First-principles data

| Compound | Symmetry | Case | Method | Remark | Result | experimental value |
|---|---|---|---|---|---|---|
| orthorhombic MgCa3O4 | Cmmm | -0.8% uniaxial strain along [001] | r2SCAN+D3(BJ) | without LO-TO splitting | highest optical phonon frequency at Γ 548 cm-1 | - |
| ScNbO4 | I41/a | - | WC | - | computed minimum direct band gap 3.614 eV | ScNbO4 (monoclinic wolframite-type, P2/c): band gap 4.8 eV (powder, UV-vis diffuse reflectance) |
| monoclinic SnHfCa2O6 | C2/m | - | r2SCAN | - | volume 12.7 A^3/atom | - |
| hexagonal Ga3Cu2Y | P6/mmm | - | PET-MAD-S 1.6 (machine-learned potential) | - | minimum optical phonon frequency ω_min at the Γ point (imaginary modes negative) 64.00 cm-1 | - |
| SrAcGaO4 | I4mm | on the lattice of SrAcAlO4 | HLE16 | - | average high-frequency dielectric constant 3.801; static refractive index n(0) averaged over directions 1.950; Δn (ne − no) 0.021 | - |
| CaCrO4 | I41/amd | at 2.5 GPa | PBEsol | - | elastic modulus C33 206.3 GPa; elastic modulus C44 33.57 GPa; Poisson's ratio from the Hill-averaged bulk and shear moduli 0.355; polycrystalline P-wave velocity 6.327 km s⁻¹; shear sound speed (polycrystalline) 2.997 km s⁻¹; Debye temperature ΘD from the average sound velocity 425.4 K | - |
| monoclinic Mn3HgSTe3 | C2 | - | PBEsol | doubtful | directional harmonic mean hole mass ⟨1/mh*⟩⁻¹ 0.991 m₀ | - |
| cubic Zn2HfMg | Fm-3m | - | LDA | - | volume 16.2 A^3/atom | - |
| Ta2V2CN | Pm | - | r2SCAN | - | resistivity ρ at 300 K 23.2 micro-ohm cm | - |
| RhPdAs | F-43m | on the lattice of RhNiAs | vdW-DF2 | - | DOS near EF (about ±0.2 eV) 0.538 states/eV per atom; mean magnitude of the group velocity on the Fermi surface 4.563 10⁵ m/s | - |
| LN-type TiZnO3 | - | +1.6% uniaxial strain along [1-100], other dimensions held | PET-MAD-S 1.6 (machine-learned potential) | - | strain energy per atom 2.656 meV/atom; longitudinal stress in uniaxial tension (+) or compression (−) 5.000 GPa | - |
| rhombohedral Al3InPSb3 | R3m | - | r2SCAN | - | volume 28.3 A^3/atom | - |
| BeZn3Te4 | I-42m | - | r2SCAN+D3(BJ) | - | computed minimum direct band gap 2.322 eV | - |
| PdNi4AlP | P4/mmm | - | PBEsol | - | elastic modulus C33 334.0 GPa; elastic modulus C44 105.6 GPa; Poisson's ratio from the Hill-averaged bulk and shear moduli 0.293; polycrystalline P-wave velocity 6.482 km s⁻¹; shear sound speed (polycrystalline) 3.504 km s⁻¹; Debye temperature ΘD from the average sound velocity 511.8 K | - |
| monoclinic ordered Zr0.5Ti0.5S3 | Pm | +3.6% shear strain between [010] and [001] | DD-RSH-CAM | - | computed band gap Eg 1.64 eV | - |
| orthorhombic Cu2SrO3 | Pmmn | - | HSE12s | - | volume 13.1 A^3/atom | - |